compound; space group; case; theory; result; experimental value
CaPd2As2; I4/mmm; +1% biaxial strain in the (001) plane; DFT (PBEsol); "lattice constant a 4.323 Å; lattice constant c 10.03 Å; density 7.135 g/cm³; mean distance to the nearest neighbour 2.648 Å; shortest distance from Ca to its first shell of neighbours 3.296 Å; longest distance from Ca to its first shell of neighbours 3.311 Å"; unstrained CaPd2As2 (ThCr2Si2-type, collapsed tetragonal, I4/mmm): a = 4.282, c = 10.088 Å (powder XRD)
LiGaCl4; -; sheet; DFT (PBE); "lattice constant a 3.606 Å; lattice constant b 6.249 Å; mean distance to the nearest neighbour 2.398 Å; height between the outermost atoms 2.798 Å"; -
hexagonal KHgSb; P63/mmc; [1-100] axis strained uniaxially by -4.5%; DFT (PBEsol); "lattice constant a 4.667 Å; lattice constant c 10.29 Å; density 5.991 g/cm³; mean distance to the nearest neighbour 3.040 Å; shortest distance from Sb to its first shell of neighbours 2.731 Å; longest distance from Sb to its first shell of neighbours 2.748 Å"; unstrained KHgSb (P63/mmc): a = 4.78, c = 10.22 Å (powder diffraction)
Ta2NbN3; Pmc21; +0.5% biaxial strain in the (100) plane; DFT (PBE); "lattice constant a 2.916 Å; lattice constant b 9.107 Å; lattice constant c 5.261 Å; density 11.81 g/cm³; mean distance to the nearest neighbour 2.093 Å; shortest distance from N to its first shell of neighbours 2.042 Å"; -
hexagonal HfV4C3; P63/mmc; pressure: 7.5 GPa; r2SCAN meta-GGA; "lattice constant a 2.913 Å; lattice constant c 23.58 Å; density 8.017 g/cm³; mean distance to the nearest neighbour 2.135 Å; shortest distance from C to its first shell of neighbours 1.987 Å; longest distance from C to its first shell of neighbours 2.075 Å"; -
monoclinic Sn4SSe3; Pm; -; rev-vdW-DF2; "lattice constant a 4.447 Å; lattice constant b 4.152 Å; lattice constant c 11.59 Å; density 5.775 g/cm³; mean distance to the nearest neighbour 2.741 Å; β of the conventional cell 90.06 °"; -
1T-TiTe2; -; +2% equibiaxial strain in (0001); PBE+D3(BJ); "lattice constant a 3.772 Å; lattice constant c 6.297 Å; density 6.484 g/cm³; mean distance to the nearest neighbour 2.762 Å; shortest distance from Te to its first shell of neighbours 2.762 Å; longest distance from Te to its first shell of neighbours 2.762 Å"; "unstrained TiTe2 (CdI2 type (C6), P-3m1): a = 3.77, c = 6.51 Å; unstrained TiTe2 (CdI2 type, P-3m1): density 6.26 g/cm³ (X-ray diffraction)"
rhombohedral ZrSi3C2Ge2; R3m; pressure: 12 GPa; DFT (PBEsol); "lattice constant a 2.981 Å; lattice constant c 42.56 Å; density 5.243 g/cm³; mean distance to the nearest neighbour 2.079 Å; shortest distance from Si to its first shell of neighbours 1.808 Å; longest distance from Si to its first shell of neighbours 2.593 Å"; -
GaAl3P2As2; Pm; -; DFT (PBE); "lattice constant a 5.609 Å; lattice constant b 3.975 Å; lattice constant c 7.955 Å; density 3.393 g/cm³; mean distance to the nearest neighbour 2.405 Å; β of the conventional cell 90.03 °"; -
monoclinic Cs5RbI6; P2/m; -; DFT (PBE); "lattice constant a 10.38 Å; lattice constant b 4.639 Å; lattice constant c 13.13 Å; density 4.186 g/cm³; mean distance to the nearest neighbour 3.990 Å; β of the conventional cell 108.4 °"; -
tetragonal Mg4CuO5; I4/mmm; +2% equibiaxial strain in (001); DFT (PBEsol); "lattice constant a 3.032 Å; lattice constant c 20.72 Å; density 4.196 g/cm³; mean distance to the nearest neighbour 2.062 Å; shortest distance from O to its first shell of neighbours 2.033 Å; longest distance from O to its first shell of neighbours 2.144 Å"; -
trigonal TaGeSi; P3212; -1% equibiaxial strain in (11-20); DFT (PBEsol); "lattice constant a 4.823 Å; lattice constant c 6.579 Å; density 10.51 g/cm³; mean distance to the nearest neighbour 2.587 Å; shortest distance from Ta to its first shell of neighbours 2.606 Å; longest distance from Ta to its first shell of neighbours 2.863 Å"; -
cubic Ag2LiScF6; Fm-3m; pressure: 6 GPa; DFT (PBE); "lattice constant a 7.842 Å; density 5.257 g/cm³; mean distance to the nearest neighbour 2.101 Å"; -
Ge3SiC2; P3m1; at 1 GPa; r2SCAN+rVV10; "lattice constant a 3.036 Å; lattice constant c 11.35 Å; density 4.947 g/cm³; mean distance to the nearest neighbour 1.972 Å; shortest distance from Ge to its first shell of neighbours 1.970 Å; longest distance from Ge to its first shell of neighbours 2.509 Å"; -
InGaS3; C2/m; +1% biaxial strain in the (001) plane; r2SCAN meta-GGA; "lattice constant a 16.63 Å; lattice constant b 3.811 Å; lattice constant c 7.153 Å; density 4.207 g/cm³; mean distance to the nearest neighbour 2.343 Å; shortest distance from In to its first shell of neighbours 2.561 Å"; -
orthorhombic WMo2ReS8; Pmm2; -; r2SCAN+D3(BJ); "lattice constant a 3.164 Å; lattice constant b 12.31 Å; lattice constant c 5.503 Å; density 6.342 g/cm³; mean distance to the nearest neighbour 2.391 Å; shortest distance from Re to its first shell of neighbours 2.362 Å"; -
orthorhombic NaSrTa2O6; Cmmm; -1% equibiaxial strain in (001); DFT-LDA; "lattice constant a 7.757 Å; lattice constant b 7.780 Å; lattice constant c 4.005 Å; density 7.812 g/cm³; mean distance to the nearest neighbour 2.096 Å; shortest distance from O to its first shell of neighbours 1.974 Å"; -
tetragonal BaSr2Ru3O9; P4/mmm; -; DFT (PBE); "lattice constant a 3.994 Å; lattice constant c 11.96 Å; density 6.612 g/cm³; mean distance to the nearest neighbour 2.151 Å"; -
orthorhombic MnPtNi2; Pmm2; -2% equibiaxial strain in (001); DFT (PBEsol); "lattice constant a 2.646 Å; lattice constant b 4.086 Å; lattice constant c 4.447 Å; density 12.69 g/cm³; mean distance to the nearest neighbour 2.519 Å; shortest distance from Mn to its first shell of neighbours 2.518 Å"; -
hexagonal Hf3Ir; P63/mmc; pressure: 5 GPa; DFT (PBEsol); "lattice constant a 5.869 Å; lattice constant c 4.934 Å; density 16.42 g/cm³; mean distance to the nearest neighbour 2.854 Å"; -
VGe3; Pm-3n; -1.5% uniaxial strain along [111]; DFT (PBEsol); "lattice constant a 5.016 Å; density 7.078 g/cm³; mean distance to the nearest neighbour 2.576 Å; shortest distance from Ge to its first shell of neighbours 2.508 Å; longest distance from Ge to its first shell of neighbours 3.084 Å; mean transverse strain 0.770 %"; -
tetragonal GaSb; I-4m2; -; DFT (PBEsol); "lattice constant a 5.456 Å; lattice constant c 3.069 Å; density 6.960 g/cm³; mean distance to the nearest neighbour 2.834 Å; shortest distance from Sb to its first shell of neighbours 2.834 Å; longest distance from Sb to its first shell of neighbours 3.069 Å"; GaSb (F-43m): density 5.6137 g/cm³ (single crystal, 298 K)
monoclinic HfZrTi4N6; C2/m; -; DFT (PBEsol); "lattice constant a 9.671 Å; lattice constant b 4.338 Å; lattice constant c 6.113 Å; density 7.443 g/cm³; mean distance to the nearest neighbour 2.119 Å; β of the conventional cell 108.5 °"; -
GeTiO3; R-3; -1% biaxial strain in the (0001) plane; rev-vdW-DF2; "lattice constant a 4.961 Å; lattice constant c 19.70 Å; density 3.998 g/cm³; mean distance to the nearest neighbour 1.919 Å; shortest distance from O to its first shell of neighbours 1.908 Å; longest distance from O to its first shell of neighbours 2.014 Å"; -